Calculated properties

crystal	symmetry	case	theory	remark	result	observed
In2Ga2SSe3	-	two-dimensional crystal	DFT (PBEsol)	doubtful	ionisation energy 6.0 eV	-
Zn5HgS6	P3m1	on the lattice of Cd5HgS6	PBE0@PBE	-	calculated bandgap 2.1 eV	-
rhombohedral SnBeTe2	No. 166	at a pressure of 3 GPa	DFT (PBEsol)	-	electronic DOS in a window of about ±0.2 eV centered on the Fermi energy 0.279 states/eV per atom; Fermi-surface average of v_F 7.241 10⁵ m/s	-
tetragonal Sr2NiWO6	No. 87	at a pressure of 10 GPa	DFT (PBE)	-	maximum atom-resolved spin moment 1.574 Bohr magnetons	Sr2NiWO6 (I4/m): ordered moment 1.9 μB (for Ni, give or take 0.2, at 1.5 K, by neutron diffraction, on a powder)
W2Se3Te	-	two-dimensional crystal	DFT (PBE)	-	enthalpy of formation -0.4 eV atom⁻¹	-
hexagonal VHI	No. 194	-	DFT (PBEsol)	-	enthalpy of formation 0.0 eV atom⁻¹	-
KLaZr2O6	I-42m	-	DFT (r2SCAN)	-	calculated bandgap 4.4 eV	-
In3Al2BN6	Cm	-	DFT (PBE)	-	V/N 12 A^3/atom	-